Benchmark for ZnMn2(PO4)2·H2O (P21/c)

Volume: calculated: r²SCAN+U 10.83 Å³/atom | lab: 10.78 Å³/atom (296 K, diffraction)